First-principles data

M06-SX run on Ge3Si (#115), at 4 GPa finished: calculated band gap = 0.95 eV
HISS+SOC run on ScPtGa (#194), on the lattice of TiPtGa finished: calculated band gap = 0.00 eV
HSE06 hybrid DFT run on RhTeS2 (#12) finished: calculated band gap = 0.00 eV
HSE06 hybrid DFT run on CaNbP2 (#166) finished: calculated band gap = 0.00 eV
DFT (PBEsol) run on CdHg4Se3Te2 (#8) finished: calculated band gap = 0.00 eV
MGGAC run on NbFeSb (F-43m), -3% biaxial strain in the (001) plane, other dimensions held finished: calculated band gap = 0.75 eV; vs expt.: unstrained NbFeSb (F-43m): band gap 0.51 eV (at an unstated temperature, from high-temperature transport measurements)
HSE06 hybrid DFT run on Hf2Mo (#63) finished: calculated band gap = 0.00 eV
r2SCAN meta-GGA run on Zr3ScFe2Pd2 (#107) finished: calculated band gap = 0.00 eV
HSE06+D3(BJ) run on Re4S5Se3 (P3m1) finished: calculated band gap = 0.00 eV
HISS+SOC run on Ba3HfSn2O9 (#164) finished: calculated band gap = 5.38 eV
LAK run on Ta5Pd2 (#139), +2.4% biaxial strain in the (001) plane, other dimensions held finished: calculated band gap = 0.00 eV
r2SCAN meta-GGA run on Sr8SbAs3 (Amm2) finished: calculated band gap = 0.00 eV